We ran DFT (r2SCAN) on C15 LuCo2 and found that its calculated electronic band gap is 0.00 eV. Measurements on it find a band gap of 0 eV (a metal, no gap).
When cubic CeP2O7 is calculated with r²SCAN+U, the G-modulus is 29 GPa and the modulus of elasticity in tension is 78 GPa.
When neodymium iridate (space group Cmc2_1, #36) is calculated with DFT (r2SCAN) (remark: 4f moments left out; the magnetic order is undecided), the net spin moment is 0.15 μB/atom.
When SrZnO2 (space group P3121) is calculated with hybrid DFT (HSE06), the calculated electronic band gap is 3.85 eV. In experiments on SrZnO2 (Pnma), the band gap is 3.95 eV (nanostructure, optical absorption edge).
We ran DFT (r2SCAN) on Li24Hf12AsN23 (space group R3) and found that its net spin moment is 0.00 μB/atom.
We ran DFT (PBEsol) on MgSiTe3 (space group P-1, #2) and found that its net spin moment is 0.00 μB/atom.
We ran hybrid DFT (HSE06) on double perovskite calcium magnesium tungstate and found that its formation energy per atom is -2.80 eV/atom.
When Ir2HgAs2 (space group I4/mmm, #139) is calculated with DFT (r2SCAN), the net spin moment is 0.00 μB/atom.
When Y2Pd5Si2 (space group P4/mmm, #123) is calculated with DFT (r2SCAN), the D_calc is 8.29 g/cm^3, the decomposition energy (negative if stable) is -6 meV/atom, the cohesive energy E_c is 5.20 eV/atom and the DOS(E_F) is 0.29 per eV per atom.
When an interstitial F atom in B-tantalum pentoxide is calculated with the study of a defect (r²SCAN, against HSE06's band edges), the defect formation enthalpy at mid-gap E_F under the growth conditions most favourable to the defect is 2.70 eV and the formation energy of interstitial F at mid-gap, referenced to elemental F is -0.18 eV.
We ran DFT (r2SCAN) on Ba23HgSb8(BO3)8 (space group P3m1, #156) and found that its G-modulus is 26 GPa and its modulus of elasticity in tension is 65 GPa.
We ran DFT (r2SCAN) on Cu3TiO4 (space group C2/m, #12) and found that its V/N is 11.8 Å^3/atom.
When Na4GeNb2TeO12 (space group C2, #5) is calculated with DFT (r2SCAN), the V/N is 13.3 Å^3/atom.
We ran r²SCAN+D4 on P2S7 (space group P-1, #2) and found that its V/N is 24.2 Å^3/atom.
We ran DFT (r2SCAN) on rhombohedral potassium niobate (space group R3m, #160) and found that its D_calc is 4.59 g/cm^3, its decomposition energy (negative if stable) is -65 meV/atom and its cohesive energy E_c is 5.94 eV/atom. Measurements on KNbO3 (orthorhombic, Amm2) find a density of 4.617 g/cm³.
We ran DFT (r2SCAN) on Cu2Cd5InS8 (space group P2, #3) and found that its V/N is 23.2 Å^3/atom.
When a neutral missing O atom in Sr6MgFe2WO14 (space group C2, #5) (O-rich limit) is calculated with r²SCAN+U, the E_f is 0.83 eV.
When Zr2Fe3Al (space group P6_3/mmc, #194) is calculated with DFT (r2SCAN), the formation energy per atom is -0.31 eV/atom.
When CdMnTeO6 (space group P312) is calculated with r²SCAN+U, the G-modulus is 59 GPa and the modulus of elasticity in tension is 155 GPa.
We ran DFT (r2SCAN) on LiY6Mg22 (space group R3m, #160) and found that its G-modulus is 22 GPa and its modulus of elasticity in tension is 55 GPa.
We ran DFT (r2SCAN) on the (112) surface of NiIrSi4 (space group I4_1/amd, #141) and found that its energy of hydrogen adsorption with the regularized-restored SCAN (r²SCAN) functional is -0.23 eV, its adsorption energy of CO calculated with the r²SCAN functional is -0.56 eV and its ΔE(H*) − ΔE(CO*) computed with r2SCAN is 0.33 eV.
We ran r²SCAN+rVV10 on the (0001) surface of TlNdS2 (space group R-3m, #166) and found that its surface energy γ is 0.32 J/m^2.
We ran DFT (r2SCAN) on the (10-1) surface of KHg4InGa4Se6S6 (space group P1, #1) and found that its surface energy γ is 0.37 J/m^2.
We ran the RPA on formation and cohesion (on r²SCAN's orbitals) on NbGe2 (space group P6222) and found that its ACFDT-RPA formation energy is -0.36 eV/atom and its RPA atomization energy per atom is 5.26 eV/atom. When NbGe2 (P6222) is measured, the formation enthalpy is -20.8 kcal/mol (298 K).